Within GGA-PBEsol, sodium niobium selenide (NaNbSe₂) (P-6m2, hexagonal) is found to have a volume of 20.0 Å³ per atom. As measured, NaNbSe2 (P63/mmc) has a volume of 20.10 Å³/atom (diffraction).
strontium titanium hafnium oxide (SrTi₂HfO₆) (P4/mmm, tetragonal) was studied in DFT-LDA, where its volume equals 11.1 Å³ per atom.
CsKMgPb (P21/m) was studied in WC, where its volume equals 42.7 Å³ per atom.
LaYScAlO6 (R3) was studied in MACE-MPA-0+D3(BJ) (machine-learned potential), where its volume equals 11.8 Å³ per atom.
Mn2RuAuSb2 (P-4m2) was studied in r2SCAN meta-GGA, where its volume equals 20.2 Å³ per atom.
Within r2SCAN meta-GGA, PbCd₃S₃Se (R3m, rhombohedral) is found to have a volume of 28.6 Å³ per atom.
Within r2SCAN+rVV10, niobium tungsten silicide (Nb₆WSi) (Pm-3, cubic) is found to have a volume of 17.0 Å³ per atom.
the Mo-Al compound MoAl₈ (I4/mmm, tetragonal) was studied in GGA-PBEsol, where its volume equals 15.7 Å³ per atom.
Within GGA-PBEsol, the W-Ir-Ni compound WIrNi₄ (F-43m, cubic) is found to have a volume of 11.5 Å³ per atom.
Within r2SCAN+D3(BJ), tetragonal CHN (I4mm) (at 1 GPa) is found to have a volume of 11.6 Å³ per atom.
Within MACE-MPA-0 (machine-learned potential), GeSi5 (P2/c) is found to have a volume of 20.9 Å³ per atom.
Within TM, D019 Fe₃Ge (ferromagnetic alignment) is found to have a volume of 11.7 Å³ per atom. Experiment gives Fe3Ge (P63/mmc) a volume of 12.21 Å³/atom (diffraction).
the Zr-Pd-Mn-Al compound Zr₂PdMn₃Al₂ (P3m1, trigonal) ((10-10)-plane biaxial strain: +1.6%) was studied in r2SCAN meta-GGA (remark: doubtful), where its volume equals 17.7 Å³ per atom.
wolframite-type NiMoO4 (P2/c) was studied in r2SCAN meta-GGA, where its volume equals 10.5 Å³ per atom.
Within MACE-MPA-0 (machine-learned potential), LaAuGa2Al4 (P4/mmm) is found to have a volume of 19.7 Å³ per atom.
sodium zinc arsenide (NaZn₄As₃) (R-3m, rhombohedral) (+1.6% axial strain in the [11-20] direction) was studied in r2SCAN meta-GGA, where its volume equals 20.3 Å³ per atom. Experimentally, unstrained NaZn4As3 (R-3m) has a volume of 20.61 Å³/atom (200 K, diffraction).
Sr2CaPBi (P4/mmm) (at 1.5 GPa) was studied in r2SCAN meta-GGA, where its volume equals 34.6 Å³ per atom.
tin sulfide (SnS₂) (R-3m, rhombohedral) was studied in rev-vdW-DF2, where its volume equals 23.0 Å³ per atom.
Within MACE-MPA-0+D3(BJ) (machine-learned potential), barium bismuth oxide (Ba₄Bi₂O) (I4mm, tetragonal) is found to have a volume of 37.3 Å³ per atom.
the Ni-Pt-Ag compound NiPtAg₁₂ (P-1, triclinic) was studied in HSE06 hybrid DFT, where its volume equals 16.9 Å³ per atom.
SnGe2SiSe8 (P-4) (+0.5% biaxial strain in the (100) plane) was studied in r2SCAN meta-GGA, where its volume equals 29.0 Å³ per atom.
tin sulfide (SnS) (P6₃/mmc, hexagonal) was studied in MACE-MPA-0 (machine-learned potential), where its volume equals 25.4 Å³ per atom. In experiments on SnS (Pnma), the volume is 24.31 Å³/atom (diffraction).
In2AlGaSe6 (R3m) (+1.5% uniaxial strain along [11-20]) was studied in PET-MAD-S 1.6+D3(BJ) (machine-learned potential), where its volume equals 25.5 Å³ per atom.
Within GGA-PBEsol, the Cu-Ni-Ag-In compound CuNiAgIn (Pmm2, orthorhombic) is found to have a volume of 14.5 Å³ per atom.
Within MACE-MPA-0 (machine-learned potential), Cu2SiSe4 (I-42m) is found to have a volume of 22.8 Å³ per atom.
Within HSE06 hybrid DFT, magnesium beryllium cadmium sulfide (MgBeCd₄S₆) (Cm, monoclinic) is found to have a volume of 22.7 Å³ per atom.
BAl₄As₄Sb (I-4m2, tetragonal) was studied in PET-OMat-S (machine-learned potential), where its volume equals 22.7 Å³ per atom.
Within TM, In3BN2P2 (P3m1) (at 1.5 GPa) is found to have a volume of 16.6 Å³ per atom.
Ni7PdAl4 (Pm) was studied in HISS, where its volume equals 11.5 Å³ per atom.
RuNi2Ge4 (R-3m) was studied in r2SCAN meta-GGA, where its volume equals 14.9 Å³ per atom.
AlN (F-43m) was studied in LAK, where its volume equals 10.5 Å³ per atom. Experiment gives AlN (P63mc) a volume of 10.43 Å³/atom (diffraction).
Within HISS+SOC, ordered Ta₀.₁₂₅Nb₀.₈₇₅ (I4/mmm, tetragonal) is found to have a volume of 17.9 Å³ per atom.